Calculated properties

SrSnO3 (R-3c)
functional: hybrid DFT (HSE06)
calculated band gap: 3.54 eV
lab value: SrSnO3 (Pnma): optical gap = 4.1 eV (roughly, an indirect gap, at an unstated temperature)

CsGeSb (Cmc2_1)
functional: DFT-PBEsol
calculated band gap: 0.26 eV